Computed values

K3Cr4F12 in P2/c was studied in r2SCAN+U+rVV10, where its magnetic moment per atom equals 0.79 Bohr magnetons per atom.
Within PBE, Cs3VO4 in I-42m, no. 121 is found to have a magnetic moment per atom of 0.00 Bohr magnetons per atom.
Within PBE, KB2H7 in C2, no. 5 is found to have a magnetic moment per atom of 0.00 Bohr magnetons per atom.
Rb2AgCuF6 in Fm-3m, no. 225 was studied in PBE, where its magnetic moment per atom equals 0.00 Bohr magnetons per atom.
Within HSE06, LuAlO3 in Ia-3 is found to have a magnetic moment per atom of 0.00 Bohr magnetons per atom.
Li2BeF4 in Pnma, no. 62 was studied in r2SCAN0, where its magnetic moment per atom equals 0.00 Bohr magnetons per atom.
KAuI4 in I4/mcm was studied in HSE06, where its magnetic moment per atom equals 0.00 Bohr magnetons per atom.
Within HSE06, KTe in P63/mmc, no. 194 is found to have a magnetic moment per atom of 0.00 Bohr magnetons per atom.
Within r2SCAN, Sc5Rh3S12 in R-3, no. 148 is found to have a magnetic moment per atom of 0.00 Bohr magnetons per atom.
KBaPtAs in Pnma, no. 62 was studied in r2SCAN, where its magnetic moment per atom equals 0.00 Bohr magnetons per atom.
Within r2SCAN+D4, C2N4S2 in C2/m is found to have a magnetic moment per atom of 0.00 Bohr magnetons per atom.
Within r2SCAN, Ag2TeI6 in P-31m is found to have a magnetic moment per atom of 0.00 Bohr magnetons per atom.
LaCrSbO6 in C2, no. 5 was studied in r2SCAN+U, where its magnetic moment per atom equals 0.00 Bohr magnetons per atom.
Within PBE, Ni2MoGa in I4/mmm, no. 139 is found to have a magnetic moment per atom of 0.00 Bohr magnetons per atom.
Bi3CuO4Br2 in Amm2, no. 38 was studied in r2SCANh, where its magnetic moment per atom equals 0.00 Bohr magnetons per atom.
GdRh3B2 in P6/mmm, no. 191 was studied in r2SCAN, where its magnetic moment per atom equals 1.21 Bohr magnetons per atom. Experimentally, it has a saturation moment per atom of 1.283 μB.
LaRhPtGeSi in P4/nmm, no. 129 was studied in r2SCAN, where its magnetic moment per atom equals 0.00 Bohr magnetons per atom.
Within r2SCAN, Hf9Re4Sn in P63/mmc, no. 194 is found to have a magnetic moment per atom of 0.00 Bohr magnetons per atom.
KAu3Zn2 in P6/mmm, no. 191 was studied in r2SCAN, where its magnetic moment per atom equals 0.00 Bohr magnetons per atom.
Within r2SCAN+U, CrTaF7 in C2/c, no. 15 is found to have a magnetic moment per atom of 0.00 Bohr magnetons per atom.
Tl2HgCl4 in P4/mmm, no. 123 was studied in r2SCAN+rVV10, where its magnetic moment per atom equals 0.00 Bohr magnetons per atom.
Li2NiCrO4 in Imma was studied in r2SCAN (remark: the magnetic order is undecided), where its magnetic moment per atom equals 0.50 Bohr magnetons per atom.
Within r2SCAN+rVV10, NaErTe2 in R-3m, no. 166 (remark: 4f moments left out) is found to have a magnetic moment per atom of 0.00 Bohr magnetons per atom.
Within r2SCAN, CoOs3Al5 in Cmcm is found to have a magnetic moment per atom of 0.00 Bohr magnetons per atom.